DFT results

Q: What does GW (G0W0@PBE) give for TiSiO4 (Cmmm)?
A: The calculated bandgap is 2.9 eV.

Q: What does LDA give for Ga2InN2Sb (P3m1)?
A: The density of states within about 0.2 eV of the Fermi energy is 0.196 states/eV per atom.

Q: What does AM05 give for alpha-tungsten diphosphide?
A: The density of states within about 0.2 eV of the Fermi energy is 0.286 states/eV per atom.

Q: What does PBEsol give for Pb2ZrNbO6 (Fm-3m)?
A: The volume per atom is 14 Å³ per atom.

Task: estimate the PET-MAD-S 1.6 (machine-learned potential) result for ordered In0.25Ga0.75Sb (Pm).
Answer: arithmetic mean of the Voigt and Reuss shear moduli 27.48 GPa, Young's modulus (Voigt–Reuss–Hill average) 68.78 GPa, ν (Hill average) 0.252, empirical-model Hv 4.150 GPa, polycrystalline longitudinal elastic wave velocity vl 3.868 km s⁻¹ and transverse acoustic velocity vT in polycrystalline form 2.228 km s⁻¹

Q: What does revPBE give for VCo3N (Pm-3m)?
A: The net magnetic moment μ is 1.0 Bohr magnetons per atom.

Experimentally, Mg0.25Zn0.75O (alloy, wurtzite, P63mc) has a band gap of 3.8 eV (film, 300 K, optical absorption).
Q: What does PBE give for ordered Mg0.25Zn0.75O (Pmm2) (at 5 GPa)?
A: The calculated bandgap is 1.2 eV.

Q: What does PBE give for LaHg2 (P6/mmm)?
A: The density of states within about 0.2 eV of the Fermi energy is 0.674 states/eV per atom and the mean Fermi speed is 5.583 10⁵ m/s.

Task: estimate the SCAN result for ZnAg2Ge (Fm-3m).
Answer: enthalpy of formation 0.2 eV per atom

Task: estimate the PBEsol result for ordered Sn0.5Si0.5C (R3m) (+2.4% biaxial strain in the (0001) plane, other dimensions held).
Answer: lowest ω_opt(Γ) (< 0 if imaginary) 168.7 1/cm

Q: What does PBEsol give for AgScPt3O8 (R3m) (remark: doubtful)?
A: The harmonic mean of the directional hole effective masses is 4.701 m₀.

Q: What does HSEsol give for ordered Ge0.625Si0.375 (P3m1)?
A: The calculated bandgap is 0.7 eV.

Q: What does PBE give for VRuSb (F-43m) (on the lattice of NbRuSb)?
A: The mean nearest-neighbour (NN) spacing is 2.675 Å and the mean V-site bond distance (CN = 4) is 2.675 Å.

As measured, Mo (Im-3m) has a bulk modulus of 271 GPa.
Task: estimate the PBE result for molybdenum (Im-3m).
Answer: bulk modulus 267 GPa

Q: What does PBE give for MnHg2S3 (I-4m2) (remark: doubtful: it includes the strain energy of another functional's geometry)?
A: The enthalpy of formation is -0.5 eV per atom.

Task: estimate the PBEsol result for BaCuSeF (P4/nmm) (remark: without LO-TO splitting).
Answer: highest phonon wavenumber at q = 0 (without LO–TO splitting) 272 1/cm

Task: estimate the PBE+D3(BJ) result for As2SeTe2 (R3m) (remark: without LO-TO splitting).
Answer: highest phonon wavenumber at q = 0 (without LO–TO splitting) 209 1/cm

Task: estimate the r²SCAN result for MnCoVO4 (C2/m).
Answer: maximum site-projected spin moment 4.540 Bohr magnetons

Task: estimate the PET-MAD-S 1.6 (machine-learned potential) result for In4PAs2Sb (Pm).
Answer: enthalpy of formation -0.3 eV per atom

Q: What does PET-MAD-S 1.6+D3(BJ) (machine-learned potential) give for β-germanium(IV) nitride (P6_3/m) (+1.5% uniaxial strain along [1-100], other dimensions held)?
A: The strain energy is 2.539 meV/atom and the stress along the uniaxial loading direction (positive for tension) is 4.468 GPa.

Q: What does PBE give for SrMg2N2 (P-3m1) (-2.4% biaxial strain in the (0001) plane)?
A: The strain energy is 11.78 meV/atom and the avg. in-plane stress (+ = tension) is -5.513 GPa.

Task: estimate the PBE+D3(BJ) result for indium(III) sulfide (R-3m) (+2% uniaxial strain along [1-100], other dimensions held).
Answer: strain energy 2.893 meV/atom and stress along the uniaxial loading direction (positive for tension) 2.119 GPa

Q: What does r²SCAN give for tetratantalum hafnium pentacarbide (Immm) (+1% uniaxial strain along [001], other dimensions held)?
A: The density of states within about 0.2 eV of the Fermi energy is 0.256 states/eV per atom, the strain energy is 2.103 meV/atom and the stress along the uniaxial loading direction (positive for tension) is 5.899 GPa.

Q: What does HSE06@PBE give for alumotantite (aluminium tantalate) (-3% biaxial strain in the (100) plane)?
A: The calculated Eg^dir is 5.465 eV.